First-principles data

crystal & space group & case & measured & functional & remark & calculated band gap [eV] \\
\hline
ordered Rb₀.₅Na₀.₅ZnAs & P3̄m1 & - & - & AM05 & - & 0.4 \\
BiLaNa₂S₃Te & Pm & +1% uniaxial deformation along [001], cell otherwise fixed & - & evGW@r²SCAN & - & 3.1 \\
OSe₄Zn₅ & I4̄m2 & - & - & HSE06 & - & 2.0 \\
Ga₂InSeTe₂ & Cm & - & - & HSE06+D3(BJ) & - & 1.6 \\
N₂SnY₂ & I4/mmm & - & - & HISS+SOC & - & 0.0 \\
CMo₂Si₂ & P6₃/mmc & - & - & PBEsol+DMFT & - & 0.0 \\
GaPSSe3 & P1 & +1.5% biaxial strain in the (001) plane, other dimensions held & - & GLLB-SC & - & 3.1 \\
α-silver gallium oxide & - & under 10 GPa & AgGaO2 (3-layer polytype, R-3m) at ambient pressure: band gap = 2.5 eV (powder, diffuse reflectance) & GLLB-SC & - & 1.7 \\
ordered Cs₀.₅K₀.₅InO & Cm & - & - & HSE06 & - & 1.3 \\
Al₅Ga₂P₄Sb₃ & R3m & (112̄0) biaxial strain, ε = +3% & - & SCAN+rVV10 & - & 0.0 \\
Li2O & Pnma & - & Li2O (Fm-3m): band gap = 8.0 eV (single crystal) & vdW-DF2 & - & 5.2 \\
As2OS2 & P1 & - & - & rMGGAC & - & 1.7 \\
L12 ZnPt3 & Pm-3m & - & - & WC & - & 0.0 \\
ScAu5Si & P4/mmm & - & - & rev-vdW-DF2 & - & 0.0 \\
ordered Sn₀.₁₂₅Ge₀.₁₂₅Si₀.₇₅ & Pm & +1.5% [100]/[001] shear strain & - & PBEsol & - & 0.0 \\
Ag3TaS2Te2 & C2 & on the lattice of Ag3BiS2Te2 & - & HSE06 & - & 1.3 \\
Li2Nb2Se3S & P3m1 & - & - & HSE06 & - & 1.0 \\
Ti2NbMg & P4/mmm & - & - & LDA & - & 0.0 \\
SeSn₂Te₂ & C2/m & - & - & HSE06 & - & 0.0 \\
Li6S2Se & I4/mmm & - & - & PBEsol & - & 3.0 \\
ordered GeS₀.₂Se₀.₆Te₀.₂ & R3m & (0001) biaxial strain, ε = -0.5% & - & HSE06 & - & 0.4 \\
LiScO2 & I41/amd & on the lattice of LiAlO2 & - & B3PW91 & - & 5.3 \\
Ag₂IrLa₄Ru & Pm & - & - & r²SCAN+rVV10 & - & 0.0 \\
Sc2MnIr2Sn & P-3m1 & - & - & LDA & - & 0.0 \\
Ca2Pt2Cd & C2/m & - & - & HSE06 & - & 0.0 \\
AgH₆Rb₂Rh & P3̄m1 & ε_biax = -4.5% in the (0001) plane, all other strains zero & - & HSE12s & - & 3.5 \\
BaHN & I4mm & - & - & PBE0 & - & 3.4 \\
rhombohedral lanthanum gallate & - & uniaxial [0001] strain of -1% & unstrained LaGaO3 (Pnma): band gap = 4.4 eV & DD-RSH-CAM & - & 6.6 \\
H₂LaO₂Y & P4̄m2 & periodic 2/2 multilayer & - & HSE12 & - & 4.8 \\
wolframite-type indium vanadate & - & (100) biaxial strain, ε = -1.5% & - & PBEsol & - & 1.7 \\
ordered Mg₀.₆Zn₀.₄S₀.₆Se₀.₄ & R3m & at the lattice parameters of Cd₃Zn₂S₃Se₂ & - & mBEEF & doubtful: the cell isn't fully relaxed & 2.5 \\
Ga3As2Sb & Cmc21 & - & - & LDA & - & 0.0 \\